Calculated properties

Formula; Symmetry; System; Functional; Remark; Result; observed
MoSe4Ta; #6; -; r2SCAN+rVV10; -; atomic volume 21.3 Å³/atom; -
F6NaRu; #216; -; DFT-r2SCAN; -; atomic volume 15.2 Å³/atom; -
Cu2CrSe4; I-42m; -; DFT-PBE; -; E_form -0.29 eV per atom; -
delafossite CuFeO2; -; -; r2SCAN+rVV10; -; E_form -1.24 eV per atom; formation enthalpy -512.9 kJ/mol (298 K, Kubaschewski's thermochemical tables)
K2Se3; Cmc21; -; DD-r2SCANH with spin-orbit coupling; -; Eg^dir − Eg (DD-r2SCANH) 0.10 eV; -
FMn; #166; -; r2SCAN+U; -; "mass density 4.26 g/cc; energy relative to the most stable decomposition products 260 meV/atom"; -
BeLi2O4Si; #7; -; DFT-HSE06; -; magnetic moment 0.00 μB per atom; -
CrB; Cmcm; -; DFT-r2SCAN; -; "rigidity modulus 235 GPa; elastic modulus (E) 544 GPa"; -
Lu4P2S3; #8; -; DFT-r2SCAN; -; magnetic moment 0.00 μB per atom; -
BaBi2O4; #139; -; r2SCAN+rVV10; -; atomic volume 18.4 Å³/atom; -
CuGeLaSe4; #82; -; r2SCAN+rVV10; -; "mass density 5.61 g/cc; energy of cohesion 4.32 eV per atom"; -
BaCuSe3Y; #63; -; DFT-r2SCAN; -; E_form -1.85 eV per atom; -
Cl3Cu2; #44; -; DFT-r2SCAN; -; "largest site-resolved magnetic moment 0.35 Bohr magnetons; μ_0M_s 0.11 T; magnitude of the spin polarisation of the Fermi-level density of states 97 %; magnetic energy difference ΔE = E_other − EFM (lowest-energy other order) 14 meV per magnetic atom"; -
half-Heusler CoSbTi; -; -; DFT-r2SCAN; -; ε∞ (r2SCAN) 18.44; -
Fe(SCN)2; C2/m; -; r2SCAN+rVV10; -; E_form 0.11 eV per atom; -
Cs2F6HgPd; #225; -; DFT-HSE06; -; magnetic moment 0.00 μB per atom; -
beta-BrHfN; #166; -; r2SCAN+rVV10; -; energy per unit area required to peel a layer from the bulk 16.5 meV Å⁻²; -
MnFeO2(OH)2; P1; -; r2SCAN+U+rVV10; the magnetic order is undecided; magnetic moment 0.00 μB per atom; -
CsFe2As2; I4/mmm; -; r2SCAN+rVV10; -; atomic volume 23.7 Å³/atom; -
BaZnGe2S6; P1; -; r2SCANh; -; calculated Eg 3.61 eV; -
ClLi2P3W2; #166; -; DFT-r2SCAN; -; "rigidity modulus 54 GPa; elastic modulus (E) 134 GPa"; -
CuIMnSe; #24; -; DFT-r2SCAN; -; "maximum altermagnetic spin splitting 0.29 eV; average altermagnetic spin splitting 0.062 eV; altermagnetic (AM) stabilisation energy ΔE = min(E_non-AM) − min(EAM) 10.7 meV per magnetic atom"; -
Ga8IrSc2; #123; no spin; DFT-r2SCAN; -; E_form -0.54 eV per atom; -
Lu2NiHfO6; P21/c; -; r2SCAN+U; -; mass density 9.70 g/cc; -